| compound | symmetry | experiment | functional | V/N [Å3/atom] |
|---|---|---|---|---|
| CsCuThSe3 | Cmcm | - | r2SCAN+rVV10 | 30.1 |
| monoclinic KLa2V3O9 | C2/m | - | r²SCAN | 11.5 |
| orthorhombic NpMnB4 | Cmmm | - | r²SCAN | 9.8 |
| Zr4Ti3Cu6 | R-3m | - | r²SCAN | 15.9 |
| rhombohedral La2Fe5Ni12 | R-3m | - | r²SCAN | 13.3 |
| monoclinic CoF4 | P21/c | - | r2SCAN+U | 12.3 |
| hexagonal LaIr5 | P6/mmm | volume = 17.68 Å³/atom (diffraction) | PBE | 18.1 |
| cubic LiPd2 | Fd-3m | - | PBEsol | 16.2 |
| tetragonal BaIrAl4Si2 | P4/mmm | - | PBE | 19.4 |
| tetragonal Ag2ZnGeTe4 | I-42m | - | r2SCAN+rVV10 | 30.1 |
| triclinic Cs2OsO4Br2 | P1 | - | r2SCAN+rVV10 | 29.7 |
| Mg2Zr | I4/mmm | - | r²SCAN | 22.3 |
| rhombohedral ZnFe2O4 | R-3m | ZnFe2O4 (Fd-3m): volume = 10.74 Å³/atom (diffraction) | r2SCAN+U | 11.3 |
| trigonal Li3SmBi2 | P-3m1 | volume = 22.88 Å³/atom (200 K, diffraction) | r²SCAN | 23.3 |
| hexagonal ScHBr2 | P63/mmc | - | r2SCAN+rVV10 | 19.3 |
| rhombohedral MgCd2WO6 | R3 | - | HSEsol | 11.8 |
| monoclinic Sc5S6 | C2/m | - | r2SCAN+rVV10 | 18.8 |
| rhombohedral SnP2S6 | R3 | - | HSE06+D3 | 21.5 |
| In2GeP2 | Imm2 | - | r²SCAN | 25.2 |
| rhombohedral Y2Sc3Cu5Ge5 | R3m | - | r²SCAN | 17.5 |
| TiBr2 | P-3m1 | - | r2SCAN+U+rVV10 | 27.2 |
| triclinic Co3O(SeO4)(OH)4 | P1 | - | r2SCAN+U | 9.4 |
| orthorhombic Eu4BrCl6F | Pmn21 | - | r2SCAN+rVV10 | 23.5 |
| cubic LiPaF6 | Fm-3m | - | r²SCAN | 17.4 |
| LiFe2Ga4 | I4/mmm | - | PBE | 14.3 |
| PbZnF6 | R-3 | volume = 13.86 Å³/atom (diffraction) | r2SCAN+rVV10 | 13.3 |
| LiNi2VO4 | P-1 | - | r2SCAN+U | 9.0 |
| orthorhombic SrCl2 | Pnma | SrCl2 (Fm-3m): volume = 28.30 Å³/atom (diffraction) | PBE | 31.1 |
| monoclinic Ba2AgWO6 | C2/m | - | r²SCAN | 14.7 |
| NiMnSe2 | P-3m1 | - | r²SCAN | 17.8 |
| tetragonal KMnF4 | I-4 | KMnF4 (P21/c): volume = 14.15 Å³/atom (293 K, diffraction) | PBE | 17.3 |
| triclinic LiHCO3·H2O | P1 | - | r2SCAN+rVV10 | 8.2 |